Computed values

LDA run on HfP2S6 in Fdd2 (remark: doubtful) finished: conduction-band effective mass = 1.70 m_0
r²SCAN run on AlIn3N4 in Cm finished: direction-averaged hole mass mh (harmonic mean) = 0.293 m_0
PBE+D3(BJ) run on O1-NiO2 in P-3m1, -0.75% biaxial strain in the (0001) plane (remark: doubtful) finished: lattice parameter c = 4.422 angstrom
r2SCAN+D3(BJ) run on Al2SeS in Pmn21 (remark: doubtful: it includes the strain energy of another functional's geometry) finished: formation energy per atom = -0.9 eV atom⁻¹
PBE run on LiLaRu2O6 in P4/mmm, under an applied pressure of 5 GPa finished: atomic volume = 12 Å³ per atom
optB88-vdW run on magnesium carbodiimide (MgCN2) in R-3m (remark: without LO-TO splitting) finished: top zone-centre optical mode = 2080 1/cm
SCAN run on cubic Laves phase NaAu2, under an applied pressure of 7.5 GPa (remark: doubtful) finished: density of states N(E) averaged over approximately EF ± 0.2 eV = 0.204 states/eV per atom
PBE run on h-tungstia in P6/mmm finished: atomic volume = 15 Å³ per atom; vs expt.: volume 14.99 Å³/atom (diffraction)